Simulation summary

Ga<sub>2</sub>ZnGeN<sub>4</sub> [Pmc2<sub>1</sub>] by DFT (r2SCAN) → calculated density 6.07 g/cc, E<sub>compound</sub> − E<sub>competing</sub> phases 2 meV per atom, cohesive energy E<sub>c</sub> 4.24 eV/atom
Mo<sub>4</sub>Ta<sub>5</sub>B<sub>2</sub> [Cmmm], spin-orbit: if heavy by the Boltzmann equation for a metal (on r²SCAN's electron-phonon coupling, with PBEsol's spin-orbit correction) → phonon-limited electrical resistivity at 300 K (r2SCAN, including any spin-orbit correction) 9.75 uOhm cm, electron-phonon resistivity at 300 K along the direction of highest conductivity 7.24 uOhm cm, ratio of the resistivity along the least conductive direction to that along the most conductive 3.50, electronic mean free path ℓ at T = 300 K from r²SCAN, with any spin–orbit coupling correction included 13.9 nm, r2SCAN Drude scattering time τ of electrons at 300 K, including any SOC correction 17.5 fs, r2SCAN resistivity of a square wire of width 8 nm at 300 K, including any spin-orbit correction 17.5 uOhm cm
ZrF<sub>4</sub>·3H<sub>2</sub>O [P-1] by hybrid DFT (HSE06) → calculated energy gap 7.64 eV
Ti<sub>6</sub>HfSc<sub>2</sub> [P6/mmm] by DFT (LDA) → repulsive spin-fluctuation interaction strength μ<sub>s</sub> 0.54
rutile GeO2 [P42/mnm] by G0W0 from r²SCAN (with r²SCAN's spin-orbit coupling added) → calculated smallest direct gap from G0W0 with spin-orbit coupling 4.40 eV, smallest vertical gap minus band gap by single-shot GW including spin-orbit effects 0.00 eV
CoFe<sub>6</sub>V [I4/mmm] by DFT (r2SCAN) → calculated energy gap 0.00 eV
NiGe<sub>2</sub>SiO<sub>7</sub> [P1], double counting: following, kelvin: 600 by r²SCAN+DMFT at 600 K → DMFT magnetic-ion character of the band-edge states (lesser of the two edge values, 0 if there is no gap or a broad band defines it) 0.00 %
Li<sub>2</sub>BC [R3m] by DFT (PBEsol) → magnetic moment 0.00 Bohr magnetons per atom
Fe7O12 [R3] by DFT (r2SCAN) → maximum atomic magnetic moment μ<sub>max</sub> 3.69 μ_B, spontaneous magnetization 0.00 T, spin polarization ratio at the Fermi energy (absolute value) 0.00 %, ferromagnetic stabilization energy relative to the lowest competing magnetic order -305 meV per magnetic atom
Rh<sub>2</sub>NiY<sub>3</sub>(11-20) slab [P-3m1], non-spin-polarized by DFT (r2SCAN) → work function φ 3.44 eV
Ba3As [C2/m] by r²SCAN+rVV10 → cell volume per atom 54.9 Å³/atom
AlTlSiO<sub>4</sub> [R3c] by DFT (r2SCAN) → cell volume per atom 17.4 Å³/atom; vs expt.: AlTlSiO4 (P21/c): volume 15.04 Å³/atom (diffraction)
TaTi<sub>2</sub>HfN<sub>4</sub> [Cmcm] by DFT (r2SCAN) → bulk modulus K 298 GPa
WCu<sub>2</sub>O<sub>4</sub> [P-1] by AMSET without the carriers' screening of phonons (r²SCAN's bands fitted to HSE06's, with spin-orbit coupling) → p-type Seebeck coefficient S (10¹⁹ cm⁻³, 600 K, AMSET) 563 uV/K, hole POP scattering rate at 600 K (undoped crystal) 664.2 per ps
PtGeSe(110) slab [P2<sub>1</sub>3] by r²SCAN+rVV10 → E<sub>surf</sub> 1.51 J/m^2
Sn<sub>4</sub>Au<sub>4</sub>Hf<sub>3</sub>(001) slab [I-42m] by DFT (r2SCAN) (remark: may be polar) → E<sub>surf</sub> 1.36 J/m^2
Ga<sub>4</sub>ZnFe<sub>2</sub>Ge [Pnnm] by DFT (r2SCAN) → modulus of rigidity (G) 72 GPa, Young's modulus 179 GPa
Si18BC16N [Pm] by DFT (r2SCAN) → bulk modulus K 221 GPa
orthorhombic FeTe<sub>2</sub> by DFT (r2SCAN) → magnetic moment 0.00 Bohr magnetons per atom
GaMgON [Pca2<sub>1</sub>] by r²SCANh → E<sub>form</sub> -1.70 eV/atom
Nb<sub>3</sub>Ag<sub>2</sub>S<sub>5</sub>F [P6<sub>3</sub>cm] by hybrid DFT (HSE06) → calculated E<sub>g</sub>^dir 1.56 eV, calculated E<sub>g</sub> (with SOC) 0.67 eV
TiFe<sub>2</sub>O<sub>5</sub> [Cc] by HSE06, on the structure from r²SCAN+U, of the electrons alone, at long wavelengths → optical anisotropy Δn 0.067, refr. index 2.384; vs expt.: TiFe2O5 (pseudobrookite, Cmcm): refractive index 2.39 (at 589 nm)
Be<sub>2</sub>RuSi [F-43m] by DFT (r2SCAN) → magnetic moment 0.00 Bohr magnetons per atom
Sn<sub>5</sub>Ag<sub>3</sub>P<sub>6</sub> [I-43m] by DFT (r2SCAN) → E<sub>form</sub> -0.04 eV/atom
AlNaTe<sub>2</sub> [Ibam] by DFT (r2SCAN) → high-frequency dielectric constant ε<sub>∞</sub> (r2SCAN) 6.62
BaSr2SnSeS3 [Cm] by r²SCAN+rVV10 → calculated density 4.33 g/cc, cohesive energy E<sub>c</sub> 4.62 eV/atom
InTlF<sub>6</sub> [R-3] by DFT (r2SCAN) → cell volume per atom 15.2 Å³/atom
SiB<sub>4</sub>CP<sub>4</sub> [R3m], temperature: 300 by DFT (r2SCAN) → LTC in the direction of easiest heat flow at 300 K from the phonon Boltzmann equation at the r2SCAN level 373.77 W/(m·K), direction-averaged phonon thermal conductivity of the isotopically pure crystal at 300 K from the Boltzmann transport equation with r2SCAN 360.87 W/(m·K), 4-phonon to total scattering rate ratio for heat-carrying modes (phonon BTE, r2SCAN, 300 K) 1.9 %, κ-weighted median phonon MFP (r2SCAN, BTE, 300 K) 424.0 nm, BTE-calculated LTC along the a axis at 300 K using r2SCAN 373.77 W/(m·K), b-axis lattice thermal conductivity at 300 K from the Boltzmann transport equation with r2SCAN 373.77 W/(m·K)
Gd<sub>3</sub>AsO<sub>3</sub> [C2/m] by DFT (r2SCAN) → bulk modulus K 105 GPa
TaGaSr<sub>2</sub>O<sub>6</sub> [I4/m] by hybrid DFT (HSE06) → calculated E<sub>g</sub>^dir 5.69 eV
LiSiS [P-3m1] by hybrid DFT (HSE06) → calculated E<sub>g</sub>^dir 1.53 eV
SnAu<sub>3</sub>KSi<sub>2</sub>Te<sub>6</sub> [R3] by r²SCAN+rVV10 → E<sub>form</sub> -0.18 eV/atom